First-principles data

r2SCAN run on TiRhPtCu (#47), at 6 GPa finished: cell volume per atom = 13.5 Å³/atom
r2SCAN run on MnInSi (#62) finished: cell volume per atom = 15.0 Å³/atom
PBEsol run on TiWMn (#107), +1% biaxial strain in the (110) plane finished: cell volume per atom = 13.9 Å³/atom
PBEsol run on TiCu5 (#216), +1% uniaxial strain along [110] finished: cell volume per atom = 12.4 Å³/atom
HSEsol run on Pt4Fe4Ga (I4/mmm) finished: cell volume per atom = 13.8 Å³/atom
r2SCAN run on BaPb2Te3 (#164) finished: cell volume per atom = 37.9 Å³/atom
r2SCAN run on Ca2ZnWO6 (#146) finished: cell volume per atom = 11.9 Å³/atom
PET-OMat-S (machine-learned potential) run on WTi2Al3 (Amm2), -1.2% uniaxial strain along [001] finished: cell volume per atom = 15.8 Å³/atom
HSE06+D3 run on GeH3Cl (Cmc21), +2% biaxial strain in the (001) plane finished: cell volume per atom = 17.5 Å³/atom
r2SCAN+D3(BJ) run on ordered AlSe0.75S0.25 (#156) finished: cell volume per atom = 24.0 Å³/atom
r2SCAN+D3(BJ) run on Ge3Cl8 (F-43c), at 2 GPa finished: cell volume per atom = 25.9 Å³/atom
LDA run on Ti3Nb3Pb2 (#155) finished: cell volume per atom = 17.7 Å³/atom
PBEsol run on Ba3Ge4 (Immm), at 1.5 GPa finished: cell volume per atom = 28.6 Å³/atom [experimental value: Ba3Ge4 (Cmmm) at ambient pressure: volume = 31.12 Å³/atom (diffraction)]
PBEsol run on MoRu5CoAl5 (#119) finished: cell volume per atom = 13.1 Å³/atom
r2SCAN run on In2S2Te (#71) finished: cell volume per atom = 27.4 Å³/atom
r2SCAN run on Cu2HgSnSe2S2 (#42), +1.6% biaxial strain in the (001) plane finished: cell volume per atom = 23.2 Å³/atom